First-principles data

## Cs2PbSnBr6 (P4/mmm)
DFT (PBE) results
V/N: 43 A^3/atom

## Sc2In3AlN6 (P2/m)
DFT (PBEsol) results
V/N: 11 A^3/atom

## MgZn4O5 (I-4)
SevenNet-l3i5 (machine-learned potential) results
V/N: 12 A^3/atom

## vacancy-ordered double perovskite Cs2TeBr6
PET-OMAD-S (machine-learned potential) results
V/N: 36 A^3/atom
lab value: volume = 35.85 Å³/atom (diffraction)

## Li5CdAg6Sn4 (Fmm2)
PET-MAD-S 1.6 (machine-learned potential) results
V/N: 19 A^3/atom

## Li2TaNbO6 (C2)
DFT (PBE) results
V/N: 13 A^3/atom

## SrCaSn2O6 (I-42m)
SevenNet-l3i5 (machine-learned potential) results
V/N: 13 A^3/atom

## Ti2TaMoSi4 (Pmm2)
PET-MAD-S 1.6 (machine-learned potential) results
V/N: 15 A^3/atom

## zinc-blende MgSe (F-43m)
WC results
V/N: 26 A^3/atom

## Mn2P (P-62m)
DFT (PBEsol) results
V/N: 11 A^3/atom
lab value: volume = 12.26 Å³/atom (diffraction)

## Sn2GeC (P-4m2)
PET-OMAD-S (machine-learned potential) results
V/N: 22 A^3/atom

## α-Ga2O3 (R-3c)
PET-MAD-S 1.6+D3(BJ) (machine-learned potential) results
V/N: 10 A^3/atom
lab value: Ga2O3 (C2/m): volume = 10.44 Å³/atom (273 K, diffraction)